Calculated properties

SevenNet-l3i5+D3(BJ) (machine-learned potential) predicts that Cu2InAlO4 in Imm2 has a shear modulus (Hill average) of 52.44 GPa, a Young's modulus (Hill average) of 141.6 GPa, a Poisson's ratio (Hill average) of 0.350, a longitudinal speed of sound in a polycrystal of 6.256 km/s, a transverse speed of sound in a polycrystal of 3.003 km/s and an elastic Debye temperature of 440.5 K.

PET-OMat-S (machine-learned potential) gives half-Heusler TaFeSb a shear modulus (Hill average) of 80.55 GPa, a Young's modulus (Hill average) of 209.4 GPa, an elastic constant C11 of 323.2 GPa, an elastic constant C12 of 100.2 GPa, an elastic constant C44 of 64.66 GPa and a Poisson's ratio (Hill average) of 0.300.

PET-OMat-S (machine-learned potential) gives Cd₂GaTaBi₄ in Pmm2 a shear modulus (Hill average) of 7.35 GPa, a Young's modulus (Hill average) of 20.51 GPa, a Poisson's ratio (Hill average) of 0.396, a longitudinal speed of sound in a polycrystal of 2.397 km/s, a transverse speed of sound in a polycrystal of 0.996 km/s and an elastic Debye temperature of 100.9 K.

PBE gives CsScPBr in R3m a shear modulus (Hill average) of 15.86 GPa, a Young's modulus (Hill average) of 40.70 GPa, an elastic constant C11 of 53.43 GPa, an elastic constant C12 of 22.38 GPa and an elastic constant C13 of 16.59 GPa.

PBEsol gives ordered Sn₀.₈₇₅Si₀.₁₂₅ in P-43m a shear modulus (Hill average) of 24.57 GPa, a Young's modulus (Hill average) of 62.64 GPa, an elastic constant C11 of 69.99 GPa, an elastic constant C12 of 34.45 GPa and an elastic constant C44 of 30.54 GPa.

PBEsol predicts that ScInAlN3 in P3m1 has a shear modulus (Hill average) of 127.1 GPa, a Young's modulus (Hill average) of 318.1 GPa, an elastic constant C11 of 404.9 GPa, an elastic constant C12 of 134.2 GPa and an elastic constant C13 of 99.75 GPa.

PET-OMat-S (machine-learned potential) gives Ge3C in P-3m1 a shear modulus (Hill average) of 44.36 GPa, a Young's modulus (Hill average) of 109.5 GPa, an elastic constant C11 of 114.5 GPa, an elastic constant C12 of 23.52 GPa, an elastic constant C13 of 46.25 GPa and an elastic constant C33 of 181.0 GPa.

PET-OMAD-S (machine-learned potential) predicts that HfSiC₂ in R3m (remark: doubtful: the cell is unstable against strain in DFT) has a shear modulus (Hill average) of 54.03 GPa, a Young's modulus (Hill average) of 146.2 GPa, an elastic constant C11 of 285.1 GPa, an elastic constant C12 of 94.36 GPa, an elastic constant C13 of 100.5 GPa and an elastic constant C33 of 334.7 GPa.

PBEsol gives wurtzite cadmium(II) selenide in P6₃mc a shear modulus (Hill average) of 14.80 GPa, a Young's modulus (Hill average) of 40.57 GPa, an elastic constant C11 of 73.18 GPa, an elastic constant C12 of 44.78 GPa and an elastic constant C13 of 38.28 GPa. Experiment gives it a shear modulus of 15.3 GPa, a Young's modulus of 41 GPa (polycrystal, 298 K), a C11 of 74 GPa (single crystal, 298 K), a C12 of 45.2 GPa (hexagonal, point group 6mm, single crystal) and a C13 of 39.26 GPa (single crystal, 300 K).

PET-MAD-S 1.6+D3(BJ) (machine-learned potential) gives Bi₅SbTe₆ in P3m1 a shear modulus (Hill average) of 15.89 GPa, a Young's modulus (Hill average) of 40.63 GPa, an elastic constant C11 of 60.39 GPa, an elastic constant C12 of 19.49 GPa, an elastic constant C13 of 22.61 GPa and an elastic constant C33 of 33.95 GPa.

GFN1-xTB (tight binding) predicts that wurtzite BP in P63mc has a shear modulus (Hill average) of 137.0 GPa, a Young's modulus (Hill average) of 321.0 GPa, an energy relative to the P-6m2 structure of -498.5 meV/atom, a Poisson's ratio (Hill average) of 0.171 and a Vickers hardness (empirical estimate) of 20.69 GPa. In the lab, BP (F-43m) shows a shear modulus of 136 GPa, a Young's modulus of 362 GPa (polycrystal, nanoindentation), a Poisson's ratio of 0.19 and a Vickers hardness of 28 GPa (polycrystal, load 10 N, Vickers microhardness).

MACE-MPA-0 (machine-learned potential) gives PbSi₅C₄Ge₂ in R3 a shear modulus (Hill average) of 37.77 GPa, a Young's modulus (Hill average) of 100.2 GPa, an elastic constant C11 of 145.6 GPa, an elastic constant C12 of 65.90 GPa, an elastic constant C13 of 66.55 GPa and an elastic constant C33 of 186.1 GPa.

PET-MAD-S 1.6 (machine-learned potential) gives tungsten(VI) sulfide in Pm-3m a shear modulus (Hill average) of 31.70 GPa, a Young's modulus (Hill average) of 87.46 GPa, an elastic constant C11 of 242.5 GPa, an elastic constant C12 of 60.06 GPa and an elastic constant C44 of 12.67 GPa.

PBEsol predicts that zinc-blende CdS in F-43m has a shear modulus (Hill average) of 17.67 GPa, a Young's modulus (Hill average) of 48.41 GPa, an elastic constant C11 of 74.77 GPa, an elastic constant C12 of 55.56 GPa and an elastic constant C44 of 26.56 GPa. Measurements on CdS (P63mc) find a shear modulus of 15 GPa and a Young's modulus of 45 GPa.

PET-OMat-S+D3(BJ) (machine-learned potential) predicts that hafnium trisulphide in P2₁/m has a shear modulus (Hill average) of 26.58 GPa, a Young's modulus (Hill average) of 66.22 GPa and a Poisson's ratio (Hill average) of 0.246.

MACE-MPA-0 (machine-learned potential) predicts that MgZn₅O₆ in Cm has a shear modulus (Hill average) of 40.90 GPa and a Young's modulus (Hill average) of 111.0 GPa.

MACE-MPA-0+D3(BJ) (machine-learned potential) gives GaAs in F-43m (on the lattice of GaP) a shear modulus (Hill average) of 33.94 GPa, a Young's modulus (Hill average) of 92.91 GPa, an elastic constant C11 of 141.0 GPa, an elastic constant C12 of 106.5 GPa, an elastic constant C44 of 53.22 GPa and a Poisson's ratio (Hill average) of 0.369. In the lab, unstrained GaAs (F-43m) shows a Young's modulus of 119 GPa (single crystal), a C12 of 53.2 GPa and a Poisson's ratio of 0.25. In the lab, unstrained GaAs (cubic, F-43m) shows a C44 of 59 GPa (single crystal, 298 K, adiabatic). In the lab, unstrained GaAs (zincblende, F-43m) shows a shear modulus of 48.8 GPa (isotropic polycrystal average) and a C11 of 119 GPa (300 K, recommended value).

PBEsol predicts that carborundum in I2₁2₁2₁ has a shear modulus (Hill average) of 116.8 GPa, a Young's modulus (Hill average) of 291.3 GPa, a Poisson's ratio (Hill average) of 0.247, a Vickers hardness (empirical estimate) of 17.64 GPa, a longitudinal speed of sound in a polycrystal of 10.64 km/s and a transverse speed of sound in a polycrystal of 6.171 km/s. As measured, SiC (6H, P63mc) has a Young's modulus of 448 GPa. As measured, SiC (phase not stated) has a shear modulus of 192 GPa, a hardness of 2500 kgf/mm², a longitudinal speed of sound of 12000 m/s (ceramic, sintered, typical value) and a transverse speed of sound of 7.74 km/s (ceramic, SiC-B grade, density 3.23 g/cm3). As measured, SiC (α, P63mc) has a Poisson's ratio of 0.19 (ceramic).

Tersoff (force field) gives hexagonal-diamond germanium a shear modulus (Hill average) of 58.08 GPa, a Young's modulus (Hill average) of 138.8 GPa, an elastic constant C11 of 156.7 GPa, an elastic constant C12 of 39.43 GPa, an elastic constant C13 of 31.26 GPa and an elastic constant C33 of 164.9 GPa. In experiments on Ge (Fd-3m), the Young's modulus is 130.3 GPa (298 K, quasi-isotropic). In experiments on Ge (diamond, Fd-3m), the shear modulus is 56.6 GPa (isotropic polycrystal average).

PBEsol predicts that InAlSe3 in P63/mmc has a shear modulus (Hill average) of 21.60 GPa, a Young's modulus (Hill average) of 58.28 GPa, an elastic constant C11 of 86.96 GPa, an elastic constant C12 of 66.67 GPa, an elastic constant C13 of 36.09 GPa and an elastic constant C33 of 128.8 GPa.

PBEsol predicts that Ga₃AlP₃Sb in P3m1 has a shear modulus (Hill average) of 36.07 GPa, a Young's modulus (Hill average) of 92.59 GPa, an elastic constant C11 of 117.5 GPa, an elastic constant C12 of 55.71 GPa, an elastic constant C13 of 33.73 GPa and an elastic constant C33 of 161.8 GPa.

vdW-DF-cx predicts that NaCl-type stannous sulfide has a shear modulus (Hill average) of 35.24 GPa, a Young's modulus (Hill average) of 89.46 GPa, an elastic constant C11 of 163.3 GPa, an elastic constant C12 of 15.25 GPa, an elastic constant C44 of 20.36 GPa and a Poisson's ratio (Hill average) of 0.269. As measured, SnS (Pnma) has a shear modulus of 23.11 GPa (polycrystal, 97% dense, ultrasonic speeds), a Young's modulus of 39.6 GPa (ultrasonic pulse echo) and a Poisson's ratio of 0.37 (ultrasonic pulse echo).

PET-OMat-S (machine-learned potential) predicts that elemental lithium in Im-3m (bcc starting configuration) has a shear modulus (Hill average) of 3.77 GPa, a Young's modulus (Hill average) of 10.32 GPa, an elastic constant C11 of 13.96 GPa, an elastic constant C12 of 12.72 GPa, an elastic constant C44 of 9.79 GPa and a Poisson's ratio (Hill average) of 0.369. In the lab, Li (Im-3m) shows a shear modulus of 4.22 GPa, a Young's modulus of 11.47 GPa (bcc, 83 K), a C11 of 13.4 GPa (single crystal), a C12 of 11.44 GPa (bcc, single crystal, 298 K), a C44 of 9.6 GPa (single crystal) and a Poisson's ratio of 0.36 (bcc, polycrystal, derived from measured elastic moduli).

PET-MAD-S 1.6 (machine-learned potential) predicts that ordered Sn₀.₅Ge₀.₅Pb₂ in P3m1 has a shear modulus (Hill average) of 14.49 GPa, a Young's modulus (Hill average) of 38.51 GPa, an elastic constant C11 of 60.24 GPa, an elastic constant C12 of 28.54 GPa, an elastic constant C13 of 24.39 GPa and an elastic constant C33 of 63.13 GPa.

PET-OMat-S+D3(BJ) (machine-learned potential) predicts that wurtzite indium monoantimonide has a shear modulus (Hill average) of 16.69 GPa, a Young's modulus (Hill average) of 43.62 GPa, an elastic constant C11 of 61.39 GPa, an elastic constant C12 of 31.42 GPa, an elastic constant C13 of 18.25 GPa and an elastic constant C33 of 80.81 GPa. In the lab, InSb (F-43m) shows a shear modulus of 22.1 GPa (isotropic average of measured elastic constants). In the lab, InSb (zincblende, F-43m) shows a Young's modulus of 61.9 GPa (isotropic polycrystal average).

MACE-MPA-0 (machine-learned potential) gives MgCd2Zn2O5 in R3m a shear modulus (Hill average) of 30.71 GPa, a Young's modulus (Hill average) of 83.89 GPa, an elastic constant C11 of 152.6 GPa, an elastic constant C12 of 73.90 GPa, an elastic constant C13 of 73.43 GPa and an elastic constant C33 of 196.4 GPa.

SevenNet-l3i5 (machine-learned potential) predicts that Na6Cl5Br in Cmmm has a shear modulus (Hill average) of 13.05 GPa, a Young's modulus (Hill average) of 32.98 GPa, a Poisson's ratio (Hill average) of 0.264, a longitudinal speed of sound in a polycrystal of 4.208 km/s, a transverse speed of sound in a polycrystal of 2.384 km/s and an elastic Debye temperature of 274.3 K.

PET-OMat-S (machine-learned potential) gives RuCoNi in I4mm a shear modulus (Hill average) of 111.5 GPa, a Young's modulus (Hill average) of 279.2 GPa, an elastic constant C11 of 356.4 GPa, an elastic constant C12 of 74.44 GPa, an elastic constant C13 of 144.8 GPa and an elastic constant C33 of 249.7 GPa.

MACE-MPA-0 (machine-learned potential) gives ScCu₂GaO₄ in C2/m a shear modulus (Hill average) of 48.84 GPa, a Young's modulus (Hill average) of 130.9 GPa, a Poisson's ratio (Hill average) of 0.341, a longitudinal speed of sound in a polycrystal of 6.258 km/s, a transverse speed of sound in a polycrystal of 3.077 km/s and an elastic Debye temperature of 445.6 K.

LDA gives boron nitride in P-6m2 a shear modulus (Hill average) of 98.07 GPa, a Young's modulus (Hill average) of 239.6 GPa, an elastic constant C11 of 922.5 GPa, an elastic constant C12 of 222.6 GPa and an elastic constant C13 of 0.60 GPa. In experiments on BN (cubic, F-43m), the shear modulus is 409 GPa (isotropic average). In experiments on BN (phase not stated), the Young's modulus is 82.7 GPa (ceramic, 294 K, 0 to 5% porosity).

MACE-MPA-0 (machine-learned potential) predicts that Fe₃CoPd₄Ni₄ in Pmm2 has a shear modulus (Hill average) of 83.01 GPa, a Young's modulus (Hill average) of 216.1 GPa, a Poisson's ratio (Hill average) of 0.301, a longitudinal speed of sound in a polycrystal of 5.540 km/s, a transverse speed of sound in a polycrystal of 2.954 km/s and an elastic Debye temperature of 418.9 K.

Stillinger-Weber (force field) predicts that ordered ZnSe₀.₅Te₀.₅ in P3m1 has a shear modulus (Hill average) of 32.71 GPa, a Young's modulus (Hill average) of 86.12 GPa, an elastic constant C11 of 132.3 GPa, an elastic constant C12 of 63.26 GPa, an elastic constant C13 of 49.14 GPa and an elastic constant C33 of 118.7 GPa.